r²SCAN run on ZrRh₂Si₂ (space group #139), (103) surface finished: work function φ = 4.57 eV
RPBE run on FeIr₅ (space group #65), (131) surface finished: *CO adsorption energy ΔE from RPBE = -1.957 eV
r2SCANh run on TiNbSbO₆ (space group #2) finished: average volume per atom = 12.2 A^3/atom
the study of a defect (r2SCAN, against HSE06's band edges, with one trapped carrier's self-interaction removed) run on alpha-quartz SiO2 (space group P3221), Al on Si's site finished: ΔHf of the defect at EF = E_VBM + Eg/2 in its most favorable growth limit = 0.38 eV
r²SCAN run on CrWO₄ (space group #65) finished: mass density = 7.92 g/cm^3, formation energy with respect to competing phases = 42 meV atom⁻¹, E_coh = 6.11 eV per atom
r2SCAN+rVV10 run on Hg7Cd8AuTe8Se8 (space group P1) finished: calculated VBM–CBM gap = 0.00 eV
r²SCAN run on In₂TeSe (space group #160) finished: average volume per atom = 34.1 A^3/atom
SCAN run on alpha-cristobalite gallium phosphate finished: average volume per atom = 13.7 A^3/atom; vs observed: volume 13.89 Å³/atom (diffraction)